CuAlSnS4 in Imma, #74 was studied in Boltzmann equation in r2SCAN+rVV10, where its coherence fraction κC/(κP + κC) at room temperature in vdW-corrected r2SCAN equals 3.50 %, its max/min LTC anisotropy at room temperature (DFT-r2SCAN + BTE) equals 1.12, its worst-direction phonon thermal conductivity kph at room temperature (Boltzmann transport, r2SCAN) equals 6.75 W/(m K), its mean relative phonon linewidth at room temperature (dispersion-corrected r2SCAN) equals 2.2 % and its Tr(κL)/3 at room temperature from DFT (r2SCAN) and the Boltzmann transport equation equals 7.18 W/(m K).
Within r2SCAN, for the best-conducting or the mean polarisation, Y3Ti2N4 in P-3m1, #164 (remark: above a zero of ε1 at 2.36 eV that is too damped to count) is found to have an Epl of the lowest plasmon mode (best-conducting or average polarization) of 13.58 eV.
ordered Ga0.5Al0.5Sb in P-4m2, #115 (temperature: 300, grain: 20, mass of: Sb, mass: 74.9) was studied in Boltzmann equation in the hybrid HSE06, with Sb's mass set to 74.9, where its direction-averaged κL (20 nm grains, 300 K, HSE06 phonon BTE, one element's mass modified) equals 4.54 W/(m K).
KCuHfSe3 in Cmcm, #63 was studied in DFT-r2SCAN, where its net magnetization equals 0.00 μB/atom.
Ta2B in I4/mcm, #140 was studied in G0W0 from r2SCAN, where its G0W0 quasiparticle lifetime of electrons 2 eV above the Fermi level equals 10.4 fs, its G0W0 electron inelastic scattering length at 2 eV equals 6.7 nm, its G0W0 electron inelastic scattering length at 5 eV equals 1.1 nm, its G0W0 hole lifetime at 2 eV equals 9.3 fs and its G0W0 hole inelastic mean free path at 2 eV equals 2.3 nm.
Within DFT-HSE06, Ca8Ga8O19 in Cm, #8 is found to have a calculated E_gap of 4.10 eV.
the NpPd7(111) surface in Fm-3m, #225 was studied in DFT-PBEsol, where its surface energy σ equals 1.56 J m-2.
Within DFT-r2SCAN, the (001) face of wulfenite (PbMoO4) in I4_1/a, #88 is found to have a surface energy σ of 0.32 J m-2.
Within AMSET without the carriers' screening of phonons (r2SCAN's bands fitted to HSE06's, without spin-orbit coupling), cubic K2Sn2O3 (temperature: 900, bands: hse06, carriers: electrons, doping: 19) is found to have a μe (AMSET, 900 K) of 6 cm² V⁻¹ s⁻¹, a μe (AMSET, 900 K, second-best axis) of 6 cm² V⁻¹ s⁻¹, a fraction of electron scattering due to polar phonons in the pure crystal at 900 K of 97 %, an inverse electron lifetime due to polar phonons in the impurity-free crystal at 900 K of 319.6 per ps, an electron drift mobility μ computed using AMSET at a carrier density of 10¹⁹ cm⁻³ and 900 K of 5 cm² V⁻¹ s⁻¹ and an electrical conductivity σ calculated with AMSET for 10¹⁹ cm⁻³ electron doping at 900 K of 8 S/cm.
Ag2GeS3 in P2_1/c, #14 was studied in DFT-r2SCAN, where its modulus of elasticity in shear equals 10 GPa and its Young modulus equals 26 GPa.
Within r2SCAN+rVV10, SrSiN2 in P2_1/c, #14 is found to have a cell volume per atom of 13.6 Å³/atom. In experiments on it, the volume is 13.71 Å³/atom (150 K, diffraction).
V4O5F7 in P1, #1 was studied in r2SCAN+U (remark: without scattering by spins), where its a-axis lattice thermal conductivity κ_lat at room temperature (r2SCAN+U, phonon BTE) equals 5.29 W/(m K), its κ_lat,b (300 K, BTE, r²SCAN+U) equals 6.34 W/(m K), its c-axis lattice thermal conductivity at room temperature from the Boltzmann transport equation with r2SCAN+U equals 4.77 W/(m K), its lattice thermal conductivity along the most conductive direction at room temperature (BTE, r2SCAN+U) equals 7.07 W/(m K) and its average lattice thermal conductivity of the isotopically pure crystal at room temperature (BTE, r2SCAN+U) equals 5.63 W/(m K).